Calculated properties

Zr2H [Pn-3m] | DFT (PBEsol) | volume per atom: 16.2 Å3/atom
rock-salt ScAs [Fm3̄m, No. 225] | DFT (r2SCAN) | volume per atom: 20.5 Å3/atom; vs observed: volume 20.39 Å³/atom (diffraction)
Cu₃H₂ [R3̄c, No. 167] | DFT (r2SCAN) | volume per atom: 8.0 Å3/atom
Ti3Ru2RhSiP2 [Amm2] | r2SCAN+rVV10 | volume per atom: 13.8 Å3/atom
Ba2LaNbO6 [P21/c] | DFT (r2SCAN) | volume per atom: 16.2 Å3/atom; vs observed: Ba2LaNbO6 (C2/m): volume 15.61 Å³/atom (300 K, diffraction)
ordered CdTe₀.₂₅Se₀.₂₅S₀.₅ [I4̄2m, No. 121] | r2SCAN+rVV10 | volume per atom: 28.1 Å3/atom
Cs₅KTi₂O₇ [Pc, No. 7] | DFT (r2SCAN) | volume per atom: 23.3 Å3/atom
Zr₄Mo₃Re₂Tc₃ [P6̄m2, No. 187] | DFT (r2SCAN) | volume per atom: 17.6 Å3/atom
Sc₄SbSeBr₄ [P3̄m1, No. 164] | DFT (r2SCAN) | volume per atom: 26.4 Å3/atom
CdIn [R3̄m, No. 166] | r2SCAN+rVV10 | volume per atom: 23.6 Å3/atom
KBaMgGaS₄ [I4̄, No. 82] | DFT (r2SCAN) | volume per atom: 25.6 Å3/atom
LiMgTi₂TaC₂O₃ [R3m, No. 160] | DFT (r2SCAN) | volume per atom: 10.0 Å3/atom
Mg₃BeS₄ [I4̄2m, No. 121] | DFT (r2SCAN) | volume per atom: 20.4 Å3/atom
MgCrIrS₄ [Imma, No. 74] | DFT (r2SCAN) | volume per atom: 18.7 Å3/atom
BaMn₂As₂ [I4/mmm, No. 139] | DFT (r2SCAN) | volume per atom: 23.4 Å3/atom
ordered SrSn₀.₅Ge₀.₅O₃ [I4/m, No. 87] | hybrid DFT (HSE06) | volume per atom: 12.0 Å3/atom
LiCaTiWO6 [R3] | r2SCAN+rVV10 | volume per atom: 10.9 Å3/atom
Sc₂Ti₂O₇ [C2/m, No. 12] | hybrid DFT (HSE06) | volume per atom: 12.0 Å3/atom
ThNb₃O₆ [P6₃22, No. 182] | DFT (r2SCAN) | volume per atom: 13.3 Å3/atom
Ga₃SeS₂ [C2/m, No. 12] | HSE06+D3 | volume per atom: 21.8 Å3/atom
BaSn₂ [P3̄m1, No. 164] | DFT (r2SCAN) | volume per atom: 35.9 Å3/atom; vs observed: volume 34.65 Å³/atom (293 K, diffraction)
BiTaO4 [P-1] | hybrid DFT (HSE06) | volume per atom: 13.7 Å3/atom; vs observed: BiTaO4 (Pnna): volume 13.72 Å³/atom (diffraction)
Hg₃S₂O₆ [P1̄, No. 2] | rev-vdW-DF2 | volume per atom: 17.4 Å3/atom
Ta₂CAs [P6₃/mmc, No. 194] | DFT (r2SCAN) | volume per atom: 14.2 Å3/atom
zeta-V₂O₅ [C2/m, No. 12] | DFT (r2SCAN) | volume per atom: 12.5 Å3/atom; vs observed: V2O5 (Pmmn): volume 12.91 Å³/atom (diffraction)
MgNi₃B₂ [Cccm, No. 66] | DFT (r2SCAN) | volume per atom: 9.9 Å3/atom
ordered IrSb₂.₂₅As₀.₇₅ [R3, No. 146] | DFT (r2SCAN) | volume per atom: 23.8 Å3/atom
ScZrNi4B4C2 [P4mm] | DFT (r2SCAN) | volume per atom: 10.1 Å3/atom
W₇N [I4/mmm, No. 139] | DFT (r2SCAN) | volume per atom: 14.6 Å3/atom
BiCuTeSe [R3m, No. 160] | DFT (PBEsol) | volume per atom: 27.0 Å3/atom
LuNiC2 [Amm2] | DFT (r2SCAN) | volume per atom: 11.4 Å3/atom
Sn3TaSe2 [P63/mmc] | rev-vdW-DF2 | volume per atom: 25.2 Å3/atom